First-principles data

* Zn₄SeS₂Te [Pmm2]: r²SCAN+rVV10 electron band mass 0.31 m0
* InGa₅P₅Sb [P3m1], (0001) biaxial strain, ε = -1.2%: r²SCAN+SOC volume per atom 22.1 Å3/atom
* ZrSi₂C₃ [Imm2], uniaxially strained by -1.5% along [010]: sX-LDA calculated lowest direct band-gap energy E_dir 0.835 eV
* NbW [Pm-3m]: r2SCAN density of states N(E) averaged over approximately EF ± 0.2 eV 0.639 states/eV per atom, avg. Fermi velocity vF 7.687 10⁵ m/s, Drude plasma energy ħω_p averaged over directions 8.247 eV, ρ × λ (directional average) 6.819 10⁻¹⁶ Ω m², ΔE relative to Cmmm 5.28 meV atom⁻¹
* Ti₂Si₃C₅ [I-4m2]: LDA calculated lowest direct band-gap energy E_dir 0.271 eV
* Ca₂Mg₃Al [R-3m]: AM05 volume per atom 25.8 Å3/atom
* HfTi₂N [Cmmm]: MS2 calculated band-gap energy 0.00 eV
* NiMoO₃ [R-3]: HSE06 (remark: doubtful: the run may have ended in a false, metastable or unconverged electronic or spin state) density of states N(E) averaged over approximately EF ± 0.2 eV 0.217 states/eV per atom, electron spin polarization in an energy window around EF 94.60 %, highest spin moment of any atom 1.651 μ_B
* InAl₂NAs₂ [Cm], at 8 GPa: LDA volume per atom 17.4 Å3/atom
* TaTiSi [Fmmm]: r2SCAN density of states N(E) averaged over approximately EF ± 0.2 eV 0.611 states/eV per atom, Drude plasma energy ħω_p averaged over directions 3.776 eV, ρ × λ (directional average) 13.84 10⁻¹⁶ Ω m²
* AlBN₂ [R3m], at 6 GPa: HSE06 calculated band-gap energy 4.56 eV
* Cs₂NaGaBr₆ [Fm-3m], fixed Cs₂NaInBr₆ cell: DD-r²SCANH calculated lowest direct band-gap energy E_dir 4.157 eV
* double perovskite Ba₂ScSbO₆, (001) biaxial strain, ε = +2.25%: SCAN calculated lowest direct band-gap energy E_dir 3.881 eV; vs measured: unstrained Ba2ScSbO6 (Fm-3m): band gap 4.2 eV (powder, diffuse reflectance)
* ScCu₄Au [F-43m]: LDA density of states N(E) averaged over approximately EF ± 0.2 eV 0.561 states/eV per atom
* Ti₂PtCuAl₄ [Amm2]: r²SCAN+SOC formation energy per atom -0.56 eV atom⁻¹
* CaCuB [P-6m2]: PET-OMat-S (machine-learned potential) bulk modulus B 77 GPa
* Ba2SrNiO4 [C2/c]: PET-OMat-S (machine-learned potential) volume per atom 18.2 Å3/atom
* AgNiCu₂ [Pmm2]: PBEsol electrical resistivity at 300 K 3.2 micro-ohm cm
* VMoSi2Ge2 [Cm]: PBEsol volume per atom 13.7 Å3/atom
* YNi₄Ge [Cmmm]: HSE06 volume per atom 13.8 Å3/atom
* SiGeO₄ [P1], at 2 GPa: PBEsol lowest optical phonon frequency at Γ (imaginary shown as negative) 69.95 cm-1
* Ca₃Nb₂O₈ [R-3m]: PBEsol electron band mass 0.46 m0
* orthorhombic Ba2SiO4 [Pnma]: HSE06 a 7.496 angstrom, cell length b 5.811 angstrom, lattice parameter c 10.29 angstrom, volumetric mass density 5.434 g/cm^3, mean distance to the closest neighbouring atom 1.922 angstrom, mean interatomic distance between silicon and its 4 nearest neighbouring atoms 1.635 angstrom; vs measured: a = 7.507, b = 5.811, c = 10.22 Å (powder XRD, on the paper's own axes), density 5.4 g/cm³
* YScAl2N4 [P4/mmm]: HSE06 formation energy per atom -1.25 eV atom⁻¹
* SrRuGe3 [I4mm]: r2SCAN volume per atom 20.3 Å3/atom
* Pb2Sn2S3Se [R-3m], -4.5% uniaxial strain along [0001]: MACE-MPA-0 (machine-learned potential) strain energy Es 5.530 meV atom⁻¹, longitudinal stress in uniaxial tension (+) or compression (−) -1.369 GPa
* Ca₃SeC₃ [P-6m2]: B3LYP lowest optical phonon frequency at Γ (imaginary shown as negative) 82.01 cm-1
* NiAs-type barium monoxide, (11-20) biaxial strain, ε = -1%: rigid-ion Morse (force field) (remark: without LO-TO splitting) maximum zone-center phonon frequency (no LO-TO splitting) 472 cm-1; vs measured: unstrained BaO (Fm-3m): highest zone-centre phonon 146 cm⁻¹ (infrared TO mode)
* GaAl₂N₃ [Cc]: PBEsol volume per atom 10.8 Å3/atom
* BiCrF₆ [R-3]: PET-OMat-S (machine-learned potential) (remark: doubtful: it relaxed to a cell whose proportions differ from the given one's by over 8%; without LO-TO splitting) maximum zone-center phonon frequency (no LO-TO splitting) 574 cm-1
* AlAsSiSe [P3m1], +1% uniaxial strain along [11-20]: PET-MAD-S 1.6+D3(BJ) (machine-learned potential) volume per atom 23.7 Å3/atom
* TaN [P-62m]: optB88-vdW lowest optical phonon frequency at Γ (imaginary shown as negative) 146.6 cm-1